Computed values

Formula; Space group; System; Method; Remark; Result; experiment
monoclinic AgBrCl; P2₁/m; -; HSE12s+SOC; -; calculated band gap 0.0 eV; -
orthorhombic hafnium niobium titanium oxide (HfNbTi₂O₈); Pmm2; phosphorus atom occupying an oxygen lattice site (PO) (site 8 of 8), 1 in 16; HSE06; -; density of electronic states g(E) within roughly 0.4 eV on either side of the Fermi level 0.131 states/eV per atom; -
tetragonal CuAg₂SiS₄; I4̄; cobalt atom occupying a copper lattice site (CoCu), 1 in 4; r²SCAN; doubtful: it includes the strain energy of another functional's geometry; energy of substitution -0.5 eV; -
Ca2Cu4SiAs3; P-4m2; -; r²SCAN; -; "cell parameter a 4.068 Å; unit-cell parameter c 10.33 Å; density 5.705 g/cm3; mean nearest-neighbour (NN) spacing 2.555 Å; mean Si–neighbor distance (4 nearest neighbors) 2.449 Å"; -
CaV3Sb4; Fmmm; -; r2SCAN+SOC; -; density of electronic states g(E) within roughly 0.4 eV on either side of the Fermi level 0.752 states/eV per atom; -
tetragonal Ti-W-Ir compound Ti₃WIr₂; P4/mmm; (101) surface plane, 8.8 Å film; optPBE-vdW; -; density of electronic states g(E) within roughly 0.2 eV on either side of the Fermi level 1.004 states/eV per atom; -
cubic rubidium palladium fluoride (Rb₂PdF₆); Fm3̄m; (111) surface plane, 14.8 Å film; r2SCAN+D3(BJ)-ATM; -; electron affinity χ 4.6 eV; -
tetragonal copper zinc chromium sulfide (CuZnCr₄S₈); I4̄m2; neutral sulfur on the chromium site (SCr), 28-atom cell, from the pure elements; BLYP; doubtful: it includes the strain energy of another functional's geometry; formation energy 3.9 eV; -
tetragonal Zr-Ru-Li-Zn compound Zr₆Ru₂LiZn₃; I4mm; -; PET-OMAD-S (machine-learned potential); -; "modulus of rigidity (Hill average) 41.79 GPa; polycrystalline Young's modulus (Hill) 111.9 GPa; ω_max(Γ) of the simulation cell 396.8 1/cm; mixing energy relative to Zr₃RuZn₂ and Zr₃RuLi₂ in the P4/mmm structure -18.69 meV/atom; Poisson's ratio from the Hill-averaged bulk and shear moduli 0.339; polycrystalline longitudinal sound velocity 4.776 km/s"; -
orthorhombic magnesium cadmium boride (MgCdB₄); Pmmm; -; WC; -; density of electronic states g(E) within roughly 0.4 eV on either side of the Fermi level 0.212 states/eV per atom; -
rhombohedral indium gallium aluminum oxide (InGaAl₂O₆); R3m; silicon atom occupying an indium lattice site (SiIn), 1 in 4; HSE06; -; "calculated largest gap near EF 3.727 eV; calculated E_LUMO − E_HOMO 0.000 eV"; -
MgCdZn2Se4; Pmm2; In substituting for Mg, 1 in 4; r2SCAN+SOC; doubtful: it includes the strain energy of another functional's geometry; energy of substitution 2.7 eV; -
Ca2ZrPd9; P4/mmm; neutral Pd interstitial, 24-atom cell; OFR2; -; density of electronic states g(E) within roughly 0.4 eV on either side of the Fermi level 0.637 states/eV per atom; -
monoclinic indium zirconium fluoride (In₂ZrF₆); C2/m; oxygen atom occupying a fluorine lattice site (OF) (site 1 of 2), 1 in 18; EV93; -; "net spin magnetisation per cell 1 Bohr magnetons; largest on-site spin moment 0.302 Bohr magnetons"; -
orthorhombic Fe₂YAsP; Fmm2; -; HSE06; -; volume 14 Å3/atom; -
Pt₂MoSi₂Ge; -; (010)-oriented film, about 9 Å thick (on the ordered crystal's own axes), with V for the outermost Si; optB88-vdW; -; density of electronic states g(E) within roughly 0.2 eV on either side of the Fermi level 0.727 states/eV per atom; -
chalcopyrite AgGaSe2; I-42d; Re substituting for Ga, 1 in 8; LDA; -; "calculated largest gap near EF 0.573 eV; calculated E_LUMO − E_HOMO 0.000 eV"; undoped AgGaSe2 (I-42d): band gap = 1.8 eV (powder, optical band gap)
TiMoAl4; Imma; -; r²SCAN; -; "cell parameter a 3.778 Å; cell parameter along the b axis 4.028 Å; unit-cell parameter c 24.22 Å; density 4.536 g/cm3; mean nearest-neighbour (NN) spacing 2.647 Å; minimum distance between any two atoms 2.599 Å"; -
hexagonal Y₂CS; P6₃/mmc; (112̄0) surface plane, 7.3 Å film; r²SCAN; -; electron affinity χ 2.1 eV; -
aluminum arsenide (AlAs); -; (110) surface plane, 12.1 Å film; HSE06@PBE; -; calculated minimum direct band gap 2.282 eV; bulk AlAs (F-43m): smallest direct gap = 3.02 eV
orthorhombic palladium platinum sulfide (PdPtS₄); Fdd2; -; PBEsol; doubtful: the cell and its end members may not have kept one structure; mixing energy relative to PtS₂ and PdS₂ in the Pnnm structure 23.7 meV/atom; -
trigonal barium scandium bismuth oxide (Ba₃Sc₂BiO₉); P3̄m1; -; HSE06; -; density of electronic states g(E) within roughly 0.4 eV on either side of the Fermi level 0.486 states/eV per atom; -
Ag2HgGeSe2Te2; Fmm2; (110) surface, 15.3 Å film; r2SCAN+rVV10; -; electron affinity χ 4.5 eV; -
tetragonal Nb-W compound NbW; P4/nmm; -; MS2; -; calculated band gap 0.0 eV; -